Computed values

Task: estimate the r2SCAN result for monoclinic MnAu4Zn (C2/m).
Answer: mean atomic volume 16.6 Å³/atom

Task: estimate the r2SCAN result for tetragonal SrIr4Ge6 (I-42m).
Answer: perceptual lightness L* 74, CIELAB a* (+ red, − green) 0.00, b* coordinate in CIELAB colour space -2 and C* 2

Q: What does r2SCAN+rVV10 give for In2CrTe4 (P-3m1)?
A: The ω_p is 1.48 eV, the root-mean-square Fermi velocity is 3.00 ×10⁵ m/s, the bulk resistivity × electron mean free path is 69.8 ×10⁻¹⁶ Ω m², the smallest principal plasma frequency is 1.10 eV, the maximum plasma frequency is 1.64 eV and the resistivity–mean free path product along the best axis is 56.8 ×10⁻¹⁶ Ω m².

Task: estimate the r2SCAN result for orthorhombic HfZr2IrCu2Al3 (Amm2).
Answer: formation enthalpy -0.66 eV/atom

Q: What does r2SCAN give for orthorhombic Nd3SbO7 (Cmcm)?
A: The electron band mass is 0.59 m_0.

Task: estimate the r2SCAN result for orthorhombic ZrNiSi (Pnma).
Answer: elastic stiffness constant C44 123 GPa, elastic stiffness constant C55 111 GPa and elastic stiffness constant C66 127 GPa

Q: What does r2SCAN+rVV10 give for monoclinic NaAg2PtBr8 (P2/m)?
A: The magnetization M is 0.00 μB per atom.

Task: estimate the r2SCAN result for orthorhombic Li5YS4 (Immm).
Answer: principal EFG component V_zz at the Y site -2.90 ×10²¹ V/m² and quadrupole asymmetry parameter for yttrium 0.98

Q: What does r2SCAN give for orthorhombic Hg2O2HBr (Cmmm)?
A: The hole eff. mass (c direction) is 1.2 m_0, the hole eff. mass (b direction) is 1.6 m_0 and the effective hole mass parallel to a is 2.7 m_0.

Q: What does r2SCAN give for orthorhombic DyNiGe3 (Cmmm)?
A: The ω_p is 4.14 eV, the root-mean-square Fermi velocity is 6.92 ×10⁵ m/s, the bulk resistivity × electron mean free path is 21.3 ×10⁻¹⁶ Ω m², the smallest principal plasma frequency is 2.57 eV, the maximum plasma frequency is 4.82 eV and the resistivity–mean free path product along the best axis is 15.9 ×10⁻¹⁶ Ω m².

Task: estimate the r2SCAN result for BaAg4Al4 (P42/nmc).
Answer: perceptual lightness L* 83, CIELAB a* (+ red, − green) 0.00, b* coordinate in CIELAB colour space 1 and C* 1

Task: estimate the r2SCAN+rVV10 shifted to the HSE06 gap result for RbKTcBr6 (P-31c).
Answer: n_∞ 1.91, ion-clamped dielectric constant 3.64, n(589 nm) 2.03, birefringence Δn at long wavelengths 0.021, Δn at 589 nm 0.051 and constringence 7.1

Task: estimate the r2SCAN result for LaMg3Ir2 (C2/m).
Answer: mean atomic volume 20.8 Å³/atom

Q: What does r2SCAN give for tetragonal LaRhCuAl2 (P4/nmm) (remark: metallic, and in good metals electrons carry most of the heat)?
A: The B/G is 2.07, the longitudinal acoustic velocity is 4.99 km/s, the transverse elastic wave velocity v_t is 2.70 km/s, the average sound velocity is 3.02 km/s, the Debye temp. is 339 K and the κ_ph,min is 0.82 W m⁻¹ K⁻¹.

Q: What does r2SCAN give for perovskite KMgF3?
A: The elastic stiffness constant C11 is 149 GPa, the elastic stiffness constant C12 is 42.5 GPa and the elastic stiffness constant C44 is 50.3 GPa.
As measured, it has a C11 of 138 GPa, a C12 of 44.1 GPa (298 K, ultrasonic pulse superposition) and a C44 of 49.83 GPa.

Q: What does r2SCAN give for orthorhombic TiPd2Pt (Amm2)?
A: The average Bader charge of Ti is 1.63 e, the average Bader charge of Pd is -0.42 e and the average Bader charge of Pt is -0.78 e.

Task: estimate the r2SCAN result for hexagonal Sc3Mg3PdGe2 (P-62m).
Answer: partial DOS of Sc 3d states at E_F per eV and Sc atom 0.44, partial DOS of Pd 4d states at E_F per eV and Pd atom 0.044, partial DOS of Ge 4s states at E_F per eV and Ge atom 0.003 and partial DOS of Ge 4p states at E_F per eV and Ge atom 0.12

Task: estimate the r2SCAN result for rhombohedral Y4RhZn2Al (R-3m).
Answer: mean atomic volume 22.1 Å³/atom

Task: estimate the r2SCAN result for rhombohedral Rb2Ti(IO3)6 (R-3).
Answer: ab-plane effective electron mass 3.5 m_0 and effective electron mass in the c direction 6.3 m_0

Task: estimate the GW (G0W0@r2SCAN) result for monoclinic In2Te2Se (Cc).
Answer: computed bandgap 1.91 eV

Task: estimate the r2SCAN result for monoclinic AuIn5 (C2/m).
Answer: imaginary dielectric function ε_2 (interband only) at 0.5 eV 119, imaginary dielectric function ε_2 (interband only) at 0.75 eV 91, imaginary dielectric function ε_2 (interband only) at 1 eV 63, imaginary dielectric function ε_2 (interband only) at 1.25 eV 50, imaginary dielectric function ε_2 (interband only) at 1.5 eV 43 and imaginary dielectric function ε_2 (interband only) at 2 eV 20

Task: estimate the r2SCAN result for monoclinic Li4PdSnO6 (C2).
Answer: rate of change of the band gap with pressure 1.8 meV/GPa, computed bandgap volume deformation potential α_V -0.18 eV, computed logarithmic volume derivative of the minimum direct bandgap -0.76 eV and bulk modulus −V(∂P/∂V) 103 GPa

Task: estimate the r2SCAN result for Pt2AgSi4 (R-3m).
Answer: partial DOS of Pt 5d states at E_F per eV and Pt atom 0.14, partial DOS of Ag 4d states at E_F per eV and Ag atom 0.081 and partial DOS of Si 3p states at E_F per eV and Si atom 0.27

Task: estimate the r2SCAN result for tetragonal Ni2Ge (P4/nmm).
Answer: ρλ product along the least favorable axis 34.7 ×10⁻¹⁶ Ω m²

Task: estimate the r2SCAN shifted to the HSE06 gap result for LiCl·H2O (Cmcm).
Answer: refractive index n_a at 589 nm 1.64, b-axis refractive index at 589 nm 1.61 and n_c(589 nm) 1.62
Experiment gives LiCl(H2O) (tetragonal, P42/nmc) a refractive index of 1.63 (at 589 nm).

Task: estimate the r2SCAN result for TaGe2 (I4/mmm).
Answer: partial DOS of Ta 5d states at E_F per eV and Ta atom 0.48, partial DOS of Ge 4s states at E_F per eV and Ge atom 0.018 and partial DOS of Ge 4p states at E_F per eV and Ge atom 0.11

Task: estimate the r2SCAN+rVV10 result for Rb4Sb2S5 (Cm).
Answer: mean atomic volume 33.8 Å³/atom

Task: estimate the r2SCAN+rVV10 result for monoclinic NiPt2Te6 (C2/m).
Answer: imaginary dielectric function ε_2 (interband only) at 0.5 eV 21, imaginary dielectric function ε_2 (interband only) at 0.75 eV 20, imaginary dielectric function ε_2 (interband only) at 1 eV 21, imaginary dielectric function ε_2 (interband only) at 1.25 eV 21, imaginary dielectric function ε_2 (interband only) at 1.5 eV 21 and imaginary dielectric function ε_2 (interband only) at 2 eV 22

Q: What does r2SCAN give for tetragonal V4Mo5Cr (P4/mmm)?
A: The mean V Bader volume is 10.7 Å^3, the mean Mo Bader volume is 17.4 Å^3 and the mean Cr Bader volume is 11.6 Å^3.

Task: estimate the HSE06 result for C3H4EuN4O3 (P21/c).
Answer: computed E_g (direct) 2.80 eV

Task: estimate the r2SCAN result for Mg2Cu3Ga4 (Fmmm).
Answer: mean Mg Bader volume 6.3 Å^3, mean Cu Bader volume 16.0 Å^3 and mean Ga Bader volume 19.5 Å^3

Task: estimate the r2SCAN result for TaSbO4 (Pnna).
Answer: rigidity modulus 52.1 GPa, Young's modulus E 134 GPa, Poisson's ratio (μ) 0.28, ρ 7.42 g/cm^3, bulk modulus −V(∂P/∂V) 100 GPa and universal anisotropy 1.2
When TaSbO4 (stibiotantalite, Pna21) is measured, the density is 7.46 g/cm³.